| Crystal | Symmetry | System | Functional | Remark | Maximum zone-center phonon frequency (no LO-TO splitting) [cm⁻¹] | lab value |
|---|---|---|---|---|---|---|
| fluorite CdF2 | Fm-3m | on the lattice of CaF2 | r²SCAN | without LO-TO splitting | 298 | unstrained CdF2 (Fm-3m): highest zone-centre phonon 315 cm⁻¹ (300 K, Raman scattering) |
| orthorhombic YPb2TaO6 | Amm2 | [010] axis strained uniaxially by +4.5% | PET-OMAD-S (machine-learned potential) | without LO-TO splitting | 780 | - |
| Pt2SiO4 | Fd-3m | - | PET-OMat-S (machine-learned potential) | without LO-TO splitting | 739 | - |
| ZrTiCo2As2 | P-4m2 | - | r²SCAN | without LO-TO splitting | 296 | - |